First-principles data

When Cu2ZnMn2Se4 (space group Fmm2) is calculated with DFT-r2SCAN, the largest atomic moment is 4.16 μB, the magnetisation is 0.00 T and the lead of parallel spins over the best other order is -102 meV per magnetic atom.

When HgCr2O4 (space group Fd-3m) is calculated with r²SCAN+U, the largest atomic moment is 2.50 μB, the magnetisation is 0.85 T and the lead of parallel spins over the best other order is 3 meV per magnetic atom. When it is measured, the ordered moment is 1.74 μB (for Cr, assuming a single magnetic phase, at a low temperature, by neutron diffraction, on a polycrystal).